DFT results

* AlCuV (No. 129): r2SCAN energy of formation -0.22 eV/atom
* Na2SrSeS (P3m1), 3 + 3 superlattice: HSE06 energy of formation -1.59 eV/atom
* CoIrMo2Rh2Ta2 (No. 47), m/n superlattice, m = 2, n = 2: r²SCAN+rVV10 volume 14.6 Å³/atom
* wurtzite indium(III) arsenide: r²SCAN0 calculated band gap 1.40 eV; vs experiment: InAs (wurtzite, P63mc): band gap 0.44 eV (nanostructure, 300 K, polarized photocurrent spectroscopy)